First-principles data

## Sc6Au5In [Immm]
r²SCAN results
N(EF): 0.59 per eV per atom

## orthorhombic SrHfO3 [Pnma, no. 62]
r²SCAN results
electronic band gap at the r2SCAN level without SOC: 4.78 eV
experiment: SrHfO3 (Pnma): band gap = 6.1 eV (film, spectroscopic ellipsometry)

## Sc4FeTe (scandium iron telluride) [C2/c, no. 15]
r²SCAN results
mean atoms-in-molecules (AIM) charge on Sc: 1.10 e
mean atoms-in-molecules (AIM) charge on Fe: -2.60 e
mean atoms-in-molecules (AIM) charge on Te: -1.80 e

## La3O2Se2 [C2/m, no. 12]
r²SCAN results
average volume of lanthanum atoms by Bader partitioning: 21.8 Å³
average volume of oxygen atoms by Bader partitioning: 14.7 Å³
average volume of selenium atoms by Bader partitioning: 33.5 Å³